With r²SCAN+D4, we obtain for OsAl2 in I4/mmm a formation energy per atom of -0.64 eV atom⁻¹. With rev-vdW-DF2, we obtain for BaZnOS in Cmcm an a-axis lattice constant of 3.940 Å, a lattice parameter b of 12.891 Å and a cell length c of 6.097 Å. Experiment gives it a = 3.962, b = 12.854, c = 6.117 Å (240 K, diffraction, on the paper's own axes). With BEEF-vdW, we obtain for CuV2S4 in Fd-3m a Cu spin moment of 0.11 Bohr magnetons and a V spin moment of 1.48 Bohr magnetons. Calculations on spinel cadmium iron oxide in Fd-3m (geometry optimized at the r²SCAN+U level) with G₀W₀@r²SCAN+U yield a theoretical band gap of 3.62 eV. In the lab, it shows a band gap of 2.3 eV (n-type).